Calculated properties

According to PBEsol, tetragonal Y2NiZn (110) (space group P4/mmm) (9.7 Å slab) has a density of states within about 0.2 eV of the Fermi level of 0.777 states/eV per atom.
At the HSE06 level, monoclinic Nb3WMo2 (010) (space group Cm) (9.6 Å slab) shows a density of states within about 0.2 eV of the Fermi level of 0.779 states/eV per atom.
At the rev-vdW-DF2 level, hexagonal ScTi2Zn6 (10-10) (space group P6/mmm) (12.7 Å slab) shows a density of states within about 0.2 eV of the Fermi level of 1.021 states/eV per atom.
At the vdW-DF level, tetragonal Mn2FeAl3 (110) (space group P4/mmm) (8.0 Å slab) shows a density of states within about 0.2 eV of the Fermi level of 0.831 states/eV per atom, a spin polarisation near the Fermi level of -40.86 % and a largest spin moment on one atom of 2.776 μB.
According to r2SCAN, tetragonal ScSbSe (110) (space group P4/nmm) (8.0 Å slab) has a density of states within about 0.2 eV of the Fermi level of 0.499 states/eV per atom.
According to r2SCAN, tetragonal YMnVSi2 (100) (space group I-4m2) (5.7 Å slab) (remark: doubtful) has a density of states within about 0.2 eV of the Fermi level of 0.636 states/eV per atom, a spin polarisation near the Fermi level of 11.79 % and a largest spin moment on one atom of 3.670 μB.
At the r2SCAN level, the (101) surface of Zr2Co2Sn (space group P4/mbm) (11.9 Å film) shows a density of states within about 0.2 eV of the Fermi level of 0.799 states/eV per atom.
At the r2SCAN level, tetragonal Sc5Rh4Sn (110) (space group P4/mmm) (6.7 Å slab) shows a density of states within about 0.2 eV of the Fermi level of 0.619 states/eV per atom.
According to rev-vdW-DF2, a film with its surfaces parallel to the (100) planes of CaRuSn (about 9 Å thick, orientation given in the ordered crystal's axes, with yttrium in place of the outermost calcium) has a density of states within about 0.2 eV of the Fermi level of 0.707 states/eV per atom.
At the r2SCAN level, cubic Fe3Ge (space group Pm-3m) shows a density of states within about 0.2 eV of the Fermi level of 0.396 states/eV per atom, a mean Fermi velocity of 5.269 10⁵ m/s, a spin polarisation near the Fermi level of 8.80 % and a largest spin moment on one atom of 2.728 μB. Experiment gives it an ordered moment of 2.2 μB (for Fe, magnetization and Mossbauer spectroscopy).
According to LDA, tetragonal WIr (110) (space group P4/mmm) (9.7 Å slab) has a density of states within about 0.2 eV of the Fermi level of 0.861 states/eV per atom.
At the PBEsol level, tetragonal Au4Cu4Ge (space group I4/mmm) shows a density of states within about 0.2 eV of the Fermi level of 0.311 states/eV per atom.